compound; space group; system; method; remark; result; observed
CsTlF3; Fm-3m; -2% biaxial strain in the (001) plane; HSE06@PBE; -; calculated energy gap 2.5 eV; -
Te₂MoO₉; Cmmm, orthorhombic; -; HSE06@PBE; -; calculated smallest direct gap 2.578 eV; -
Bi₂TiAlO₆; I4/m, tetragonal; at 6 GPa; DFT (LDA); -; volumetric change -2.658 %; -
WSnSi; Cm; -; DFT-PBEsol; -; DOS near EF (about ±0.4 eV) 0.257 states/eV per atom; -
InMnO₃; P6₃/mmc, hexagonal; (0001) in-plane biaxial strain of -1.6%; DFT (LDA); not the ground state; calculated energy gap 0.0 eV; -
K₂Bi₄S₇; C2/c, monoclinic; -; DFT-PBEsol; -; average volume per atom 28 A^3/atom; -
Mg4GeSiO8; P3m1; -; DFT-PBEsol; -; "elastic constant C13 64.18 GPa; elastic constant C33 333.0 GPa; elastic constant C44 70.69 GPa; Poisson's ratio νH in the Hill approximation 0.265; longitudinal acoustic velocity (polycrystalline average) 7.550 km s⁻¹; speed of sound (shear waves, polycrystal) 4.271 km s⁻¹"; -
Li₂VNbO₆; Fm3̄m, cubic; -; LDA+U; doubtful; reciprocal of the direction-averaged inverse hole effective mass 1.594 m_e; -
YAlO₃; R3̄c, rhombohedral; -; DFT-PBEsol; -; average volume per atom 10 A^3/atom; YAlO3 (P63/mmc): volume 12.34 Å³/atom (diffraction)
C49 HfSi₂; Cmcm, orthorhombic; -; DFT-PBE; -; DOS near EF (about ±0.2 eV) 0.237 states/eV per atom; -
CrB-type HfAl; -; at 20 GPa; MS2; -; average volume per atom 16 A^3/atom; -
MgAl₂PbO₆; P4/mmm, tetragonal; at 1.5 GPa; DFT (r2SCAN); -; average volume per atom 10 A^3/atom; -